Q: What does r2SCAN give for InGaAl₅As₇ (space group R3m)?
A: The computed band gap is 1.2 eV.

Q: What does HSE06 give for ordered Mg₀.₂Zn₀.₈S₀.₂Se₀.₈ (space group R3m) (+0.75% (101̄0) biaxial strain)?
A: The computed band gap is 2.5 eV.

Q: What does r2SCAN give for KTlZn₂As₂ (space group P3̄m1) (keeping the KTlZn₂P₂ lattice)?
A: The computed band gap is 0.5 eV.

Task: estimate the HSE12 result for NiCu₆ (space group C2/m) (under uniaxial strain of +1.5% in the [010] direction).
Answer: computed band gap 0.0 eV

Q: What does OFR2 give for In3B5N5As3 (space group P3m1)?
A: The computed band gap is 0.0 eV.

Q: What does optB86b-vdW give for ordered BePbS₀.₅Se₁.₅ (space group P3m1)?
A: The computed band gap is 0.2 eV.

Task: estimate the HSE06 result for Hf₅Fe₄Au (space group P4/mmm).
Answer: computed band gap 0.0 eV

Q: What does HSEsol give for CoNi₂In₃ (space group P3̄m1)?
A: The computed band gap is 0.0 eV.

As measured, unstrained MoP (P-6m2) has a band gap of 0 eV (a metal, no gap).
Task: estimate the HSE06 result for MoP (space group P-6m2) (+2% biaxial strain in the (11-20) plane).
Answer: computed band gap 0.0 eV

In experiments on unstrained NbO2 (I41/a), the band gap is 0.88 eV.
Q: What does r²SCAN+D3(BJ)-ATM give for distorted-rutile niobium dioxide (space group I4₁/a) (shear strain of +1.2% between the [001] and [110] directions)?
A: The computed band gap is 0.7 eV.

Task: estimate the HSE06 result for LaFeCuAl₅ (space group Imm2) (shear strain of +4.5% between the [001] and [010] directions).
Answer: computed band gap 0.0 eV

Task: estimate the r2SCAN result for Ta6AgAu (space group P4/mmm).
Answer: computed band gap 0.0 eV

Q: What does r2SCAN give for Au₂ZnO₄ (space group I4₁/a)?
A: The computed band gap is 1.6 eV.

Task: estimate the AM05 result for Ti2NbVO8F2 (space group Cm) (on the lattice of Zr2NbVO8F2).
Answer: computed band gap 2.4 eV

Task: estimate the GW (G0W0@r²SCAN) result for C₁₀H₈N₂S₂ (space group P2₁/c).
Answer: computed band gap 4.9 eV

Q: What does WC give for CaAgTeF (space group P4/nmm) (under uniaxial strain of +0.5% in the [001] direction)?
A: The computed band gap is 1.2 eV.

Task: estimate the DD-r²SCANH result for C₆H₁₀F₆N₂Si (space group P2/c) (8 GPa).
Answer: computed band gap 6.8 eV

Task: estimate the HSE12s result for Ga2PN (space group Amm2).
Answer: computed band gap 0.9 eV

Q: What does vdW-DF-cx give for ZrIrNiSn (space group R3m) (under uniaxial strain of +1.2% in the [112̄0] direction)?
A: The computed band gap is 0.0 eV.

Q: What does r2SCAN give for Sn3Ge4Si3 (space group Imm2) (+1.5% biaxial strain in the (001) plane, other dimensions held)?
A: The computed band gap is 0.2 eV.

Task: estimate the rev-vdW-DF2 result for ordered BBr₁.₅I₁.₅ (space group Pm) (2 GPa).
Answer: computed band gap 2.4 eV

Task: estimate the GW (G0W0@PBE) result for arsenic pentachloride (space group P2₁/c) (keeping the SbCl₅ lattice).
Answer: computed band gap 3.5 eV

Task: estimate the HSE06 result for lead-tin yellow type I (space group Pnma).
Answer: computed band gap 3.3 eV

Q: What does PBEsol give for titanium monosulfide (space group P6̄m2)?
A: The computed band gap is 0.0 eV.

Q: What does PBEsol give for CsYMnCl6 (space group P312)?
A: The computed band gap is 2.4 eV.

Q: What does r2SCAN give for Pt₅Sn₂ (space group P4/mmm) (under uniaxial strain of +2% in the [110] direction)?
A: The computed band gap is 0.0 eV.

Q: What does PBEsol+U give for GdOF (space group Cmme)?
A: The computed band gap is 2.5 eV.

Task: estimate the GW (G0W0@HSE06) result for ordered Mg₀.₂₅Hg₀.₇₅Se₀.₅Te₀.₅ (space group Cmm2).
Answer: computed band gap 0.8 eV

Q: What does HSE06+D3 give for LaClAt₂ (space group R3m) (+2% (0001) biaxial strain)?
A: The computed band gap is 2.8 eV.

Experimentally, unstrained MoO3 (orthorhombic layered, Pnma) has a band gap of 3.0 eV.
Q: What does DSH give for alpha-molybdenum(VI) oxide (space group Pnma) (-0.8% (100) biaxial strain)?
A: The computed band gap is 3.7 eV.

Q: What does HSE06 give for ordered Mg₀.₇₅Zn₀.₂₅S₀.₂₅Te₀.₂₅Se₀.₅ (space group Amm2) (keeping the Cd₃ZnSTeSe₂ lattice)?
A: The computed band gap is 1.7 eV.

Measurements on unstrained Ca2SnO4 (Pbam) find a band gap of 5.05 eV.
Q: What does SOGGA give for calcium orthostannate (space group Pbam) (+1% (100) biaxial strain)?
A: The computed band gap is 2.8 eV.